bismuth scandate [R3c, no. 161] / WC / volume 13.5 Å³/atom; vs measured: BiScO3 (C2): volume = 13.73 Å³/atom (diffraction)
Co4Si [I4/m, no. 87], under uniaxial strain of -1% in the [001] direction / MACE-MPA-0 (machine-learned potential) / volume 10.7 Å³/atom